Simulation summary

- V3W5 (P4/mmm): PBEsol atomic volume 14.6 Å^3/atom
- Cu4Cd2SiGeS8 (Pm): r2SCAN+rVV10 atomic volume 19.2 Å^3/atom
- AgIn2PSe2 (I-4m2): optPBE-vdW atomic volume 28.5 Å^3/atom
- Ge2Si (I41/amd), -1% biaxial strain in the (110) plane: r2SCAN atomic volume 21.5 Å^3/atom
- SrIrGe2 (R-3m), ε_biax = +2.25% in the (0001) plane: HSE12s atomic volume 21.5 Å^3/atom
- W (Pm-3n), ε_biax = -2.4% in the (110) plane: HSE06 atomic volume 15.6 Å^3/atom [experiment: unstrained W (Pm-3n): volume 16.42 Å³/atom (diffraction)]
- WMoGe2Si2 (Amm2): OFR2 atomic volume 14.1 Å^3/atom
- MgIn2SnAs4 (I-42m): CHGNet 0.3.0 (machine-learned potential) atomic volume 28.9 Å^3/atom